Calculated properties

[GFN1-xTB (tight binding)] fluorite-type CoSi2 in Fm-3m, +1% uniaxial strain along [111] (remark: without LO-TO splitting): highest zone-center phonon frequency = 335 cm⁻¹
[PW91] rock-salt InSb in Fm-3m, +1% uniaxial strain along [111], other dimensions held (remark: doubtful: the k-mesh, or the interpolation on it, may be too coarse): density of states within about 0.2 eV of the Fermi level = 0.629 states/eV per atom, mean Fermi velocity = 9.869 10⁵ m/s
[MACE-MPA-0 (machine-learned potential)] rutile GeO2 in P42/mnm, at 6 gigapascals: volume = 9.5 Å³ per atom [lab value: GeO2 (P42/mnm) at ambient pressure: volume = 9.26 Å³/atom (diffraction)]
[PBEsol+D3(BJ)] InGa3SeS3 in P3m1, -3% uniaxial deformation along [0001]: energy relative to the unstrained cell = 4.108 meV/atom, uniaxial stress, positive in tension = -1.950 GPa
[rev-vdW-DF2] CuFeOSe in P4/nmm, on the lattice of CuFeOS: mean distance to the nearest neighbour = 2.217 Å, mean distance from the Se site to its 4 nearest neighbours = 2.417 Å
[DFT-LDA] MgZnO2 in P-4m2, -1% biaxial strain in the (001) plane: strain normal to the (001) plane = 1.606 %
[PET-MAD-S 1.6 (machine-learned potential)] HgZnSTe in R3m, at 4 GPa (remark: without LO-TO splitting): highest zone-center phonon frequency = 315 cm⁻¹
[GGA-PBEsol] Sr2SnTiO6 in P4/mmm: calculated band gap = 2.90 eV
[GGA-PBEsol] GeTiO3 in Amm2: volume = 12.0 Å³ per atom
[GGA-PBEsol] BaAg2S2 in P-3m1: lowest optical phonon at the zone centre (negative if imaginary) = 54.26 cm⁻¹
[DFT-LDA] MnFeCo3Ni3 in P-4m2, (001)-plane biaxial strain: +2.4%: net magnetic moment = 1.29 μB per atom
[GGA-PBE] Ti4WCN4 in Imm2: density = 7.508 g/cm³, mean distance to the nearest neighbour = 2.129 Å, lattice constant a = 3.014 Å, lattice constant b = 4.268 Å, lattice constant c = 15.24 Å, mean distance from the W site to its 6 nearest neighbours = 2.153 Å
[Tersoff (force field)] wurtzite Si0.5Ge0.5, ε_biax = +2.4% in the (11-20) plane, all other strains zero (remark: without LO-TO splitting): highest zone-center phonon frequency = 427 cm⁻¹ [lab value: Si0.5Ge0.5 (diamond-type random alloy, Fd-3m): highest zone-centre phonon = 490 cm⁻¹ (film, 300 K, Raman scattering)]
[GFN1-xTB (tight binding)] NbMoS4 in P-6m2, (0001)-plane biaxial strain: +1.5%: density of states within about 0.2 eV of the Fermi level = 0.769 states/eV per atom, energy relative to the unstrained cell = 4.171 meV/atom, mean in-plane stress, positive in tension = 2.369 GPa
[Stillinger-Weber (force field)] Zn3SeTe2 in I-4m2, +2.4% uniaxial deformation along [001]: energy relative to the unstrained cell = 2.645 meV/atom, uniaxial stress, positive in tension = 1.352 GPa
[PET-MAD-S 1.6 (machine-learned potential)] BaHfPBi in R3m: bulk modulus = 56 GPa
[GLLB-SC] GaAl2N3 in Cm, -3.6% uniaxial strain along [100]: hole mass (harmonic mean over directions) = 0.681 m_e
[GGA-PBEsol] ordered Sn0.1Ge0.8Si0.1 in Cm (remark: without LO-TO splitting): highest zone-center phonon frequency = 376 cm⁻¹
[GGA-PBEsol] 9R-BaMnO3 in R-3m (remark: not the ground state): density = 6.224 g/cm³, mean distance to the nearest neighbour = 2.086 Å, lattice constant a = 5.648 Å, lattice constant c = 20.88 Å, shortest distance from Mn to another atom = 1.892 Å [lab value: a = 5.663, c = 20.955 Å (diffraction); BaMnO3 (β, hexagonal, P63/mmc): density = 6.07 g/cm³ (pycnometry)]
[GGA-PBE] MgCdSn2O6 in R3, at 4 gigapascals: volume = 12.2 Å³ per atom
[PET-OMat-S (machine-learned potential)] ordered In0.2Ga0.8N in R3m, (0001)-plane biaxial strain: +3%: energy relative to the unstrained cell = 22.92 meV/atom, mean in-plane stress, positive in tension = 9.234 GPa
[SCAN] MgSb2O5 in Cmcm: density of states within about 0.4 eV of the Fermi level = 0.197 states/eV per atom
[r2SCAN meta-GGA] Au4InBi in R3, -4.5% biaxial strain in the (0001) plane: mean in-plane stress, positive in tension = -6.892 GPa
[rev-vdW-DF2] Ge3Si3N8 in Pm: calculated band gap = 3.13 eV